Simulation summary

crystal  case  theory  volume [Å³/atom]  experiment
14H-SiC  +1% biaxial strain in the (0001) plane  PET-OMat-S (machine-learned potential)  10.7  unstrained SiC (P3m1): volume = 10.35 Å³/atom (diffraction)